{"formula": "rhombohedral In₃Sb₂Te₃", "sg": "R-3m, no. 166", "xc": "r2SCAN+rVV10", "calculated band gap Eg [eV]": 0.0}
{"formula": "Th2Pt2Te", "sg": "I4/mmm", "xc": "PBE", "volume per atom [Å3/atom]": 26}
{"formula": "KCuMnS2", "sg": "I-4m2", "xc": "r2SCAN", "splitting between the top two valence bands at the VBM [eV]": 0.20, "minimum interband spacing to the next-higher band over near-edge electron states [eV]": 0.15, "smallest energy separation to the next band among states near the valence band maximum [eV]": 0.07}
{"formula": "orthorhombic GeTeSe", "sg": "I2₁2₁2₁, no. 24", "xc": "r2SCAN+rVV10", "volume per atom [Å3/atom]": 31}
{"formula": "KBaPS4", "sg": "Pnma", "xc": "r2SCAN+rVV10", "volume per atom [Å3/atom]": 27, "observed": "volume 28.05 Å³/atom (diffraction)"}
{"formula": "monoclinic CaMnZnP₂", "sg": "P2/m, no. 10", "xc": "HSE06", "calculated smallest direct gap [eV]": 1.56}
{"formula": "orthorhombic CuPtPS₂", "sg": "Cmc2₁, no. 36", "xc": "HSE06", "calculated band gap Eg [eV]": 0.7}
{"formula": "CsNbO2F2", "sg": "Amm2", "xc": "r2SCAN+rVV10", "density [g cm⁻³]": 4.83, "energy relative to competing phases [meV/atom]": -4, "cohesive energy of the solid [eV per atom]": 5.66}